We ran PET-MAD-S 1.6+D3(BJ) (machine-learned potential) on ordered Hg0.25Cd0.75S [Amm2] and found that its Hill shear modulus is 12.73 GPa, its E_VRH is 35.69 GPa, its Poisson's ratio (Voigt–Reuss–Hill average) is 0.402, its aggregate compressional wave velocity VP is 3.765 km/s, its speed of sound (shear waves, polycrystal) is 1.522 km/s and its ΘD (elastic) is 175.1 K. We ran GGA-PBEsol on Te substituting for S in MgSO4 [I-4] (1 in 4) and found that its 50th-percentile optical transition energy is 11.18 eV. We ran HSE06 hybrid DFT on the neutral V_Cd defect (site 4 of 6) in Cd6S4SeTe [P3m1] (periodic cell with 36 atoms) (remark: doubtful: a missing or small moment may come from starting with too little spin, or none) and found that its net spin magnetisation per cell is 0.000 Bohr magnetons and its highest spin moment of any atom is 0.000 Bohr magnetons. We ran HSE06+D3 on ordered W0.5Mo0.5SSe [C2/m] and found that its computed energy gap is 1.49 eV. Experiment gives W0.5Mo0.5SSe (alloy, P63/mmc) an optical gap of 1.74 eV (nanostructure, UV-Vis absorbance). When UCu5 [F-43m] is calculated with PBEsol+SOC, the DOS near EF (about ±0.4 eV) is 1.285 states/eV per atom. When the (100) surface of Nb2WMo4 [Fmm2] (7.9 Å film) is calculated with HSE06 hybrid DFT (remark: doubtful: it includes the strain energy of another functional's geometry), the surface energy σ is 3.48 J m-2. We ran v2-sregTM on the (100) surface of CaAu4Cd2 [I4/mmm] (10.6 Å film) and found that its E_vac − EF is 4.55 eV. When the (100) surface of Pd7InGe2 [I4/mmm] (4.0 Å film) is calculated with GGA-PBEsol, the E_vac − EF is 4.78 eV. When ordered Ba0.5Sr0.5LiBiTe3 [Pm] is calculated with r2SCAN meta-GGA, the harmonic mean of the directional hole effective masses is 0.709 m_0 and the mixing energy relative to BaLiBiTe3 and SrLiBiTe3 in the P21/m structure is 2.766 meV per atom. When LaZnAl(100) surface [Imm2] (film 9.2 angstroms in thickness) is calculated with WC (remark: doubtful: it includes the strain energy of another functional's geometry), the surface energy σ is 1.33 J m-2. We ran r2SCAN meta-GGA on Ni5Cu(11-20) surface [P-6m2] (film 6.1 angstroms in thickness) and found that its surface energy σ is 2.33 J m-2. We ran r2SCAN meta-GGA on the neutral V_P defect (site 1 of 2) in ordered AlP0.4As0.2Sb0.4 [Cm] (periodic cell with 30 atoms) and found that its mean outward relaxation of the nearest neighbours around the defect is -0.352 Å and its greatest distance moved by any host atom is 1.273 Å. We ran r2SCAN meta-GGA on vanadium on the molybdenum site in La2MoO6 [I4_1/acd] (sublattice concentration 1/4) and found that its unit-cell parameter a is 5.796 Å, its c is 31.80 Å, its average nearest-neighbor distance at the 4-coordinate dopant site is 1.728 Å and its lattice volume change on a per-atom basis is -1.126 %. When the neutral In_i defect in In5AlAs5Sb [P3m1] (36-atom supercell, referenced to the pure elements) is calculated with PET-OMat-S (machine-learned potential), the energy of formation is 1.71 eV. When FePt2Ni6(100) surface [C2/m] (film 7.7 angstroms in thickness) is calculated with DFT-LDA (remark: doubtful: it includes the strain energy of another functional's geometry), the surface energy σ is 3.22 J m-2. When a (111) film of V (about 8 Å thick, with W for the outermost V) is calculated with r2SCAN meta-GGA, the E_vac − EF is 4.09 eV.